RbAg3O2 [I-4m2] by r2SCAN → net spin moment 0.00 μB/atom
2H-SnS2 [P-3m1] by HSE06+D3 → theoretical smallest direct band-gap energy E_g,dir 2.84 eV, mass per unit volume 4.65 g/cm^3, formation energy ΔE_cp relative to the most competing phases -82 meV atom⁻¹ [measured: smallest direct gap = 2.88 eV (optical measurement), density = 4.5 g/cm³ (berndtite, synthetic)]
ZrW4C5 [P63/mmc, hexagonal] by PBE → formation energy -0.24 eV atom⁻¹
LiPbCl3 [Pnma] by r2SCAN+rVV10 → atomic volume 23.5 A^3/atom
TaRh6B3 [P63mc, hexagonal] by r2SCAN → mass per unit volume 11.50 g/cm^3, E_coh 6.39 eV atom⁻¹, density of states at the Fermi energy 0.549 per eV per atom
TiNbS2 [P-3m1, trigonal] by PBE → elastic shear modulus 105 GPa, modulus of elasticity in tension 258 GPa
Cu5Ta2S8 [I-4m2, tetragonal] by r2SCAN+rVV10 → atomic volume 19.3 A^3/atom
CaZnF4 [I41/a, tetragonal] by HSE06 → theoretical smallest direct band-gap energy E_g,dir 7.76 eV
TiFe3P [P4/nmm] by r2SCAN+rVV10 (remark: the magnetic order is undecided) → net spin moment 1.53 μB/atom
NaCaY2F9 [P63] by the Bethe-Salpeter equation (on r2SCAN's bands) → Bethe-Salpeter binding energy E_b of the first singlet exciton 1.812 eV, E(first non-dark singlet) − E(S_1) 14 meV, exciton singlet–triplet splitting 133.2 meV
PtB [I4/mmm, tetragonal] by PBE → mass per unit volume 12.30 g/cm^3, formation energy ΔE_cp relative to the most competing phases 4 meV atom⁻¹, E_coh 6.08 eV atom⁻¹, density of states at the Fermi energy 0.09 per eV per atom [measured: PtB (hexagonal, P63/mmc): density = 17.25 g/cm³ (theoretical density from lattice)]
Cs2KAuF6 [P4/mmm, tetragonal] by r2SCAN+rVV10 → formation energy -2.36 eV atom⁻¹
LiSbS2 [Cc, monoclinic] by r2SCAN+rVV10 → mass per unit volume 3.79 g/cm^3, formation energy ΔE_cp relative to the most competing phases 29 meV atom⁻¹, E_coh 3.41 eV atom⁻¹
Cs6Tl2Pb3Sn4 [P1, triclinic], without spin polarization by r2SCAN → atomic volume 51.3 A^3/atom
CsNbNF3 [C2/m, monoclinic] by r2SCAN → formation energy -2.74 eV atom⁻¹
KScOCl2 [P4/mmm, tetragonal] by r2SCAN → atomic volume 21.6 A^3/atom
RbScI3 [P63/mmc, hexagonal] by r2SCAN+rVV10 → mass per unit volume 4.37 g/cm^3, formation energy ΔE_cp relative to the most competing phases 6 meV atom⁻¹, E_coh 3.35 eV atom⁻¹
TiNbRu2 [Fm-3m] by PBE → net spin moment 0.00 μB/atom
β-LiFePO4 by PBE → atomic volume 10.3 A^3/atom [measured: LiFePO4 (Pnma): volume = 10.41 Å³/atom (293 K, diffraction)]
PbCrO3 [R3c, rhombohedral] by r2SCAN+U+rVV10 → mass per unit volume 8.94 g/cm^3, formation energy ΔE_cp relative to the most competing phases 82 meV atom⁻¹, density of states at the Fermi energy 0.25 per eV per atom
Ba2Cu2CdAcO7 [Pmmm, orthorhombic] by PET-OMat, harmonic (on a structure that the potential relaxed and DFT didn't) → wavenumber of the lowest-lying q = 0 optical phonon computed with an ML potential (negative for an unstable mode) -76 1/cm, highest Γ-point phonon frequency without LO-TO splitting (machine-learning potential) 613 1/cm, phonon ω_min over cell-doubling q (ML potential, < 0 if imaginary) -113 1/cm, largest imaginary phonon frequency from a machine-learning potential (given as negative, 0 if none) -113 1/cm, phonon ω_max (MLIP) 622 1/cm
GdCu4Ag [F-43m, cubic] by r2SCAN → absolute value of the volume change per inserted hydrogen atom 3.4 Å3
NiMn2SbO6 [P1, triclinic] by PBE+U → net spin moment 0.00 μB/atom
chalcopyrite-type ZnSiP2 by r2SCANh → formation energy -0.42 eV atom⁻¹ [measured: formation enthalpy = -123.9 kJ/mol]